{"compound": "InAlWO6", "space_group": "P-31c", "system": "(11-20)-plane biaxial strain: +2.4%", "method": "PBEsol", "atomic volume [Å³/atom]": 11.3}
{"compound": "W2S3Se", "space_group": "R3m", "system": "R3m site ordering, fraction of unlike pairs = 15%", "method": "HISS+SOC", "calculated bandgap energy [eV]": 1.13}
{"compound": "SrGeH6", "space_group": "Fm-3m", "method": "PBEsol+D3(BJ)-ATM", "ΔH_f [eV atom⁻¹]": 0.07}
{"compound": "BaLuCuCoO5", "space_group": "P4mm", "method": "rSCAN", "calculated bandgap energy [eV]": 0.00}
{"compound": "Y4SiGeTe2", "space_group": "Imma", "system": "Imma order with 62% unlike pairs", "method": "MS-PBEl", "remark": "doubtful: it includes the strain energy of another functional's geometry", "ΔH_f [eV atom⁻¹]": -1.17}
{"compound": "PNO2F6", "space_group": "C2/m", "system": "(001)-plane biaxial strain: +2%", "method": "HSE06+D3", "calculated smallest valence-to-conduction band gap at the same k-point [eV]": 5.681, "strain energy per atom [meV per atom]": -0.166, "average in-plane normal stress (+ tensile, − compressive) [GPa]": 0.569}
{"compound": "VCdBr4", "space_group": "C2/m", "system": "parallel spins", "method": "rVV10", "highest spin magnetic moment among all atomic sites [μB]": 2.496}
{"compound": "ScNi3Ga2", "space_group": "P63/mmc", "system": "-3% uniaxial strain along [0001], other dimensions held", "method": "HSE06", "calculated bandgap energy [eV]": 0.00}
{"compound": "Li4PbP2", "space_group": "R-3m", "method": "PBEsol", "N(E) within ~0.2 eV of E_F [states/eV per atom]": 0.312}
{"compound": "Zr4GaSi", "space_group": "I422", "system": "at a pressure of 3 GPa", "method": "r2SCAN", "atomic volume [Å³/atom]": 19.4}
{"compound": "NbW2MoS8", "space_group": "P3m1", "system": "ε_[1-100] = -2.4%, uniaxial", "method": "HSE12", "N(E) within ~0.4 eV of E_F [states/eV per atom]": 0.154}
{"compound": "In2GaBNP3", "space_group": "P1", "system": "+2% biaxial strain in the (010) plane, other dimensions held", "method": "evGW@r²SCAN", "calculated bandgap energy [eV]": 0.64}
{"compound": "YMgAl4", "space_group": "F-43m", "method": "PBEsol", "N(E) within ~0.2 eV of E_F [states/eV per atom]": 0.709}
{"compound": "NbW3SSe7", "space_group": "P3m1", "system": "at a pressure of 1.5 GPa", "method": "GFN1-xTB (tight binding)", "calculated bandgap energy [eV]": 0.00}
{"compound": "Ag2CdPbSSe3", "space_group": "Amm2", "method": "r2SCAN", "ρ [g/cm³]": 5.972, "average nearest-neighbor distance [Å]": 2.569, "unit-cell edge length a [Å]": 8.682, "b-axis lattice constant [Å]": 8.602, "cell parameter along the c axis [Å]": 11.98, "Pb-site bond length averaged over the 4 nearest neighbours [Å]": 2.712}
{"compound": "PbGeSi", "space_group": "P-3m1", "system": "(0001)-plane biaxial strain: +2.4%", "method": "PBEsol", "atomic volume [Å³/atom]": 26.5}
{"compound": "AuIn3P2Te2", "space_group": "P-4m2", "method": "PBEsol", "remark": "without LO-TO splitting", "highest phonon wavenumber at q = 0 (without LO–TO splitting) [cm⁻¹]": 298}
{"compound": "SrPdGe3", "space_group": "I4mm", "method": "r2SCAN", "bulk modulus K [GPa]": 80}
{"compound": "Sr2Pt3AuSn4", "space_group": "P-4m2", "method": "LDA", "remark": "doubtful: it includes the strain energy of another functional's geometry", "ΔH_f [eV atom⁻¹]": -0.72}
{"compound": "MnNi", "space_group": "Cmmm", "method": "PBEsol+DMFT", "largest long-lived d-shell local moment in the paramagnetic state [μB]": 2.959, "maximum short-time (τ = 0) d-shell moment [μB]": 3.278}
{"compound": "Al2SeSCl2", "space_group": "Pm", "method": "MN12-SX", "strong-absorption edge at α = 10 × 10⁴ cm⁻¹ [eV]": 5.599, "optical reflectivity at a wavelength of 589 nm [%]": 11.05, "optical constant n at 589 nm": 1.996, "extinction coefficient k at 589 nm": 0.000, "optical constant n at 193 nm": 2.982, "extinction coefficient k at 193 nm": 0.546}
{"compound": "Sc2NbSb", "space_group": "Ama2", "method": "v2-sregTM", "N(E) within ~0.2 eV of E_F [states/eV per atom]": 1.049}
{"compound": "W7Co6", "space_group": "R-3m", "system": "(10-10)-plane biaxial strain: -1.2%", "method": "r2SCAN", "unit-cell edge length a [Å]": 4.797, "cell parameter along the c axis [Å]": 25.43, "ρ [g/cm³]": 16.32, "average nearest-neighbor distance [Å]": 2.452, "shortest Co nearest-neighbour distance [Å]": 2.310, "maximum first-shell Co–neighbour separation r_max [Å]": 2.923}
{"compound": "InGa7Se5S3", "space_group": "P3m1", "system": "(0001)-plane biaxial strain: -4.5%", "method": "HSE06+D3", "calculated bandgap energy [eV]": 2.38}
{"compound": "AlPO4", "space_group": "P6_422", "system": "(0001)-plane biaxial strain: +2%", "lab value": "unstrained AlPO4 (P3221): volume 12.88 Å³/atom (298 K, diffraction)", "method": "SevenNet-0 (machine-learned potential)", "atomic volume [Å³/atom]": 14.8}
{"compound": "C8H7NTe2", "space_group": "P2_1", "method": "r²SCAN+D3(BJ)", "ΔH_f [eV atom⁻¹]": 0.11}
{"compound": "ZnPtF6", "space_group": "P-31c", "method": "r2SCAN", "remark": "doubtful", "orientationally averaged effective hole mass (harmonic average) [m₀]": 5.401}
{"compound": "CrAg2", "space_group": "Cmcm", "system": "constrained to the CrPt2 lattice", "method": "r2SCAN", "net magnetic moment μ [Bohr magnetons per atom]": 1.38}
{"compound": "MnFe4Pd2Ni", "space_group": "P4/mmm", "system": "ε_[100] = +2.4%, uniaxial", "method": "r2SCAN", "atomic volume [Å³/atom]": 13.1}
{"compound": "Ta4VFe5", "space_group": "P4/mmm", "method": "r2SCAN", "remark": "doubtful", "calculated bandgap energy [eV]": 0.00}
{"compound": "Fe2CoMn3Ni2", "space_group": "R3m", "method": "PBEsol", "remark": "doubtful", "ΔH_f [eV atom⁻¹]": 0.02}
{"compound": "HgCl2", "space_group": "Cmc21", "system": "on the lattice of HgBr2", "method": "r²SCAN+D3(BJ)", "average nearest-neighbor distance [Å]": 2.342, "mean radius of the first coordination shell around the chlorine site [Å]": 2.342}